1. CsCl-type CsI [Pm-3m]: r²SCAN theoretical minimum direct energy gap 4.638 eV [observed: band gap = 6.2 eV]
2. MgGaAlSe4 [I-4], neutral magnesium self-interstitial, 35-atom cell, from the pure elements: PBEsol ΔE_f 1.22 eV
3. α-PbO2-type GeO2 [Pbcn]: PBEsol theoretical band gap 1.41 eV [observed: GeO2 (rutile, P42/mnm): band gap = 4.6 eV (single crystal, spectroscopic ellipsometry)]
4. PtS2 [P-3m1], ultrathin sheet, 1 layer: HSE03 valence band maximum below the vacuum level 6.92 eV
5. HgZnSSe [R3m]: MACE-MPA-0 (machine-learned potential) formation energy per atom -0.45 eV/atom
6. MgCd2HgSe4 [Cm]: PET-MAD-S 1.6 (machine-learned potential) shear modulus (VRH average) 15.55 GPa, Hill-averaged Young's modulus 42.04 GPa
7. TlInP2S7 [C2]: HSE06@PBE theoretical maximum bandgap in the neighbourhood of the Fermi energy 2.661 eV, theoretical energy of the lowest unoccupied state relative to the highest occupied state 2.661 eV
8. Co3Sn2S2 [R-3m], neutral Co-on-Sn antisite (6-fold site), 28-atom cell, from the pure elements: PBE (remark: doubtful: it includes the strain energy of another functional's geometry) ΔE_f 1.99 eV